Calculations on MgCd2Zn3O6 (C2) with r2SCAN (remark: doubtful: it includes the strain energy of another functional's geometry) yield a formation energy of -1.6 eV/atom. With r2SCAN, we obtain for HfNbZr2Ti2N6 (Amm2) a formation energy of -1.8 eV/atom. Calculations on WC-type niobium nitride (#187) with PBE yield a formation energy of -1.1 eV/atom. In the lab, NbN (phase not stated) shows a formation enthalpy of -56.2 kcal/mol (298 K). With PET-MAD-S 1.6 (machine-learned potential), we obtain for a freestanding sheet of Bi6SSe2Te6 a formation energy of -0.3 eV/atom. Calculations on monoclinic Ga4N3P (#8) with r2SCAN yield a formation energy of -0.1 eV/atom. With PBE+D3(BJ), we obtain for a freestanding sheet of monoclinic As3Bi2I3Sc2 (#12) (number of layers: 1) a formation energy of -0.7 eV/atom. With PET-OMAD-S (machine-learned potential), we obtain for hexagonal CTi2Zr (#194) a formation energy of -0.5 eV/atom. With optB88-vdW, we obtain for hexagonal ordered Hf0.5Zr0.5N (#187) (remark: doubtful: it includes the strain energy of another functional's geometry) a formation energy of -2.0 eV/atom. With SevenNet-0 (machine-learned potential), we obtain for orthorhombic BiO4Sc3Se2 (#38) a formation energy of -2.4 eV/atom. Calculations on layered lithium niobite with PBE (remark: doubtful: it includes the strain energy of another functional's geometry) yield a formation energy of -2.4 eV/atom. With r2SCAN, we obtain for Ag2CuSn (Pmm2) (remark: doubtful: it includes the strain energy of another functional's geometry) a formation energy of 0.1 eV/atom. Calculations on chalcopyrite GaP0.5As0.5 with PBEsol yield a formation energy of -0.4 eV/atom. With PET-OMat-S (machine-learned potential), we obtain for Li2Sb2SeS3 (P1) a formation energy of -0.7 eV/atom. With PBE+D3(BJ), we obtain for monoclinic ordered PtTe0.25S0.25Se1.5 (#6) a formation energy of -0.4 eV/atom. Calculations on tetragonal SrTiO3 (I4/mcm) with SevenNet-l3i5 (machine-learned potential) yield a formation energy of -3.1 eV/atom. Experimentally, SrTiO3 (cubic, Pm-3m) has a formation enthalpy of -3.4631 eV/atom (298 K). With MACE-MPA-0 (machine-learned potential), we obtain for monoclinic CoCuTe4 (#14) a formation energy of -0.1 eV/atom. With PBE, we obtain for monoclinic Cd5MgO6 (#5) a formation energy of -1.2 eV/atom. Calculations on MoP2 (C2/m) with MACE-MPA-0 (machine-learned potential) yield a formation energy of -0.5 eV/atom. With PBEsol, we obtain for rhombohedral AgBi2CoY2 (#160) a formation energy of -0.5 eV/atom. With LDA, we obtain for tetragonal Al4CuPt (#97) a formation energy of -0.5 eV/atom. Calculations on monoclinic GeSb2SeTe3 (#8) with rev-vdW-DF2 yield a formation energy of -0.1 eV/atom. Calculations on rhombohedral LAO (#167) with MACE-MPA-0 (machine-learned potential) yield a formation energy of -3.5 eV/atom. In experiments on it, the formation enthalpy is -3588 kJ/mol for La2Al2O6 (298 K). With SevenNet-0 (machine-learned potential), we obtain for monoclinic Cd4LaNaP4 (#10) a formation energy of -0.5 eV/atom. With SevenNet-l3i5 (machine-learned potential), we obtain for tetragonal Al2NiTa (#119) a formation energy of -0.4 eV/atom. Calculations on monoclinic GeNi6Si5 (#6) with r2SCAN (remark: doubtful: it includes the strain energy of another functional's geometry) yield a formation energy of -0.4 eV/atom. Calculations on Tl4Al4P4SbAs3 (P3m1) with PET-MAD-S 1.6 (machine-learned potential) yield a formation energy of -0.2 eV/atom. With LDA, we obtain for Pt2Al3 (P-3m1) (remark: doubtful: it includes the strain energy of another functional's geometry) a formation energy of -1.0 eV/atom. In the lab, it shows a formation enthalpy of -475 kJ/mol (quoted from the de Boer and Pretorius compilations). Calculations on orthorhombic PdPtSi2 (#31) with AM05 (remark: doubtful: it includes the strain energy of another functional's geometry) yield a formation energy of -0.7 eV/atom. With SCAN, we obtain for monoclinic As2CrCsTe7 (#5) (remark: doubtful: it includes the strain energy of another functional's geometry) a formation energy of -0.2 eV/atom. Calculations on a freestanding sheet of BiO2S4Sb3 with SevenNet-l3i5 (machine-learned potential) yield a formation energy of -0.6 eV/atom. With PBE, we obtain for HfTiGe2Si2 (C2) (remark: doubtful: it includes the strain energy of another functional's geometry) a formation energy of -0.4 eV/atom. With PET-MAD-S 1.6 (machine-learned potential), we obtain for monoclinic Bi3Cl3Pb2Sr2 (#8) a formation energy of -1.2 eV/atom.